Computed values

According to DFT (r2SCAN), intermetallic Li₃ScBi₂ in P3̄m1 has a shear modulus of 31 GPa and a Young's modulus of 75 GPa.
According to DFT (r2SCAN), titanium tantalum nitride (TiTaN) in P4/nmm has a shear modulus of 100 GPa and a Young's modulus of 265 GPa.
According to r2SCAN+rVV10, Nb₂CAs MAX phase in P6₃/mmc has a shear modulus of 134 GPa and a Young's modulus of 333 GPa.
According to r2SCAN+U, ScVO3 in Ibca has a shear modulus of 87 GPa and a Young's modulus of 228 GPa.
At the r2SCAN+rVV10 level, RbBS₃ in P2₁/c shows a shear modulus of 11 GPa and a Young's modulus of 29 GPa.
At the DFT (r2SCAN) level, NiCu4Al5 in C2/m shows a shear modulus of 78 GPa and a Young's modulus of 196 GPa.
According to DFT (r2SCAN), scandium tantalum germanide (Sc₂Ta₃Ge₄) in Pnma has a shear modulus of 93 GPa and a Young's modulus of 233 GPa.
According to r2SCAN+rVV10, barium tantalum oxide (Ba₃Ta₄O₁₂) in Im3̄m has a shear modulus of 123 GPa and a Young's modulus of 307 GPa.
At the DFT (r2SCAN) level, Sc₂SiS in R3̄m shows a shear modulus of 48 GPa and a Young's modulus of 122 GPa.
At the r2SCAN+rVV10 level, orthorhombic lanthanum indate shows a shear modulus of 64 GPa and a Young's modulus of 170 GPa.
At the DFT (r2SCAN) level, CuO in P42/mmc shows a shear modulus of 30 GPa and a Young's modulus of 84 GPa. In experiments on CuO (C2/c), the shear modulus is 47 GPa (polycrystal, measured elastic data extrapolated to full density) and the Young's modulus is 125 GPa (polycrystal, measured elastic data extrapolated to full density).
According to DFT (r2SCAN), intermetallic HoRh₂Sn in I4/mmm has a shear modulus of 62 GPa and a Young's modulus of 165 GPa.
At the r2SCAN+rVV10 level, gadolinium tungsten oxide (Gd₂W₄O₁₅) in P2₁/c shows a shear modulus of 29 GPa and a Young's modulus of 72 GPa.
At the DFT (r2SCAN) level, cobalt silver nitride (Co₃AgN) in Pm3̄m shows a shear modulus of 91 GPa and a Young's modulus of 236 GPa.
At the DFT (r2SCAN) level, barium hexaselenohypodiphosphate in P2₁/c shows a shear modulus of 12 GPa and a Young's modulus of 31 GPa.
At the DFT (r2SCAN) level, barium gallium germanide (Ba₂Ga₃Ge) in Fmmm shows a shear modulus of 38 GPa and a Young's modulus of 88 GPa.